First-principles data

When orthorhombic Cd2N (Pbcn) is calculated with SevenNet-0 (machine-learned potential), the atomic volume is 17 A^3/atom. When cubic neptunium (Im-3m) is calculated with PET-OMat-S (machine-learned potential), the atomic volume is 18 A^3/atom. As measured, Np (Pnma) has a volume of 19.22 Å³/atom (diffraction). We ran DFT (PBEsol) on Pb4ZnS4Te (I4/m) and found that its atomic volume is 25 A^3/atom. We ran DFT-LDA on monoclinic ZrMoWO8 (Cm) (at 6 GPa) and found that its atomic volume is 12 A^3/atom. When rhombohedral AgSn2Sb (R-3m) (-1% biaxial strain in the (0001) plane) is calculated with MACE-MPA-0 (machine-learned potential), the atomic volume is 27 A^3/atom. We ran MACE-MPA-0 (machine-learned potential) on tetragonal Sc2AgCu2 (I4/mmm) and found that its atomic volume is 17 A^3/atom. We ran GFN1-xTB (tight binding) on Pb4SSe2Te (R-3m) (R3m order with 40% unlike pairs) and found that its atomic volume is 26 A^3/atom. When monoclinic nickel phosphorus trisulfide (C2/m) (+2% uniaxial strain along [100]) is calculated with rev-vdW-DF2, the atomic volume is 18 A^3/atom. When tetragonal MgAu2SnS4 (P-42m) is calculated with SCAN, the atomic volume is 23 A^3/atom. We ran r2SCAN+D3(BJ) on AsF4 (P1) and found that its atomic volume is 14 A^3/atom. We ran DFT-LDA on trigonal Pb3SeTe2 (P-3m1) and found that its atomic volume is 31 A^3/atom. We ran r2SCAN meta-GGA on orthorhombic Ti3MoCo2Si3 (Amm2) (-2% biaxial strain in the (001) plane) and found that its atomic volume is 13 A^3/atom. When Fe6CAs2 (P-31m) (at 10 GPa) is calculated with DFT (PBEsol), the atomic volume is 11 A^3/atom. When tetragonal HfRh4In2Si (P4/mmm) (-1% biaxial strain in the (001) plane) is calculated with DFT (PBEsol), the atomic volume is 15 A^3/atom. When monoclinic ZrWS3Se (Pm) (+4.5% uniaxial strain along [001]) is calculated with rev-vdW-DF2, the atomic volume is 21 A^3/atom. We ran DFT (PBEsol) on monoclinic ordered Cu3VS2Te0.5Se1.5 (Cm) (-0.5% biaxial strain in the (001) plane) and found that its atomic volume is 20 A^3/atom.